Computed values

We ran MACE-MPA-0 (machine-learned potential) on NiZrF6 (space group Fm-3m) and found that its bulk modulus is 84 GPa.
We ran PET-OMat-S (machine-learned potential) on GaIn3PSb2As (space group Pm) and found that its bulk modulus is 46 GPa.
When HfTiN2 (space group P4/mmm) is calculated with GGA-PBEsol, the bulk modulus is 285 GPa.
When B1 scandium mononitride is calculated with GGA-PBE, the bulk modulus is 199 GPa. Experimentally, it has a bulk modulus of 221 GPa (powder, synchrotron XRD in a diamond anvil cell to 53.9 GPa).
When InAlSb2 (space group P-4m2) is calculated with GGA-PBE, the bulk modulus is 43 GPa.
We ran MACE-MPA-0+D3(BJ) (machine-learned potential) on wurtzite indium(III) phosphide (space group P63mc) and found that its bulk modulus is 68 GPa. Measurements on InP (cubic, F-43m) find a bulk modulus of 71 GPa.
When tin(IV) nitride (space group I-43d) is calculated with GGA-PBEsol, the bulk modulus is 76 GPa. In experiments on Sn3N4 (Fd-3m), the bulk modulus is 158 GPa (powder, high-pressure X-ray diffraction in argon).
When Cd4Mg4Te7Se (space group P3m1) is calculated with PET-OMat-S (machine-learned potential), the bulk modulus is 36 GPa.
We ran GGA-PBE on Ta4GeC3 (space group P-43m) and found that its bulk modulus is 171 GPa.
When Ni2AuSb (space group Fm-3m) is calculated with MACE-MPA-0 (machine-learned potential), the bulk modulus is 137 GPa.
When Y6ScInN8 (space group P2/m) is calculated with PET-OMat-S (machine-learned potential), the bulk modulus is 157 GPa.
We ran PET-OMat-S (machine-learned potential) on Na2HfWO6 (space group C2) and found that its bulk modulus is 67 GPa.
We ran PET-OMAD-S (machine-learned potential) on Tl6Sb5Bi (space group P-4m2) and found that its bulk modulus is 37 GPa.
We ran PET-MAD-S 1.6 (machine-learned potential) on Cd4S3Se (space group P3m1) and found that its bulk modulus is 57 GPa.
We ran SevenNet-l3i5 (machine-learned potential) on LiAg2Ge (space group Fm-3m) (lattice fixed to that of LiPd2Ge) and found that its bulk modulus is 180 GPa.
When MnCoTi2O6 (space group R3) is calculated with MACE-MPA-0 (machine-learned potential) (remark: not the ground state), the bulk modulus is 147 GPa.
When Cu2Ga2SSe3 (space group C2) is calculated with PET-OMAD-S (machine-learned potential), the bulk modulus is 71 GPa.
When In2AlP3 (space group I-4m2) is calculated with PBE+D3(BJ), the bulk modulus is 72 GPa.
We ran MACE-MPA-0 (machine-learned potential) on NbMoN2 (space group P-3m1) and found that its bulk modulus is 377 GPa.
We ran SevenNet-0 (machine-learned potential) on MgCo3O4 (space group Cm) and found that its bulk modulus is 112 GPa.
When AlWCP (space group P3m1) is calculated with PET-OMAD-S (machine-learned potential), the bulk modulus is 153 GPa.
When CsCl-type cesium bromide (space group Pm-3m) is calculated with GGA-PBE, the bulk modulus is 12 GPa. In the lab, it shows a bulk modulus of 15.9 GPa (single crystal, 260 K, from single-crystal elastic constants).
We ran PET-OMAD-S (machine-learned potential) on rock-salt ScS (space group Fm-3m) and found that its bulk modulus is 105 GPa.
When TiWCN (space group R3m) is calculated with PET-MAD-S 1.6 (machine-learned potential), the bulk modulus is 262 GPa.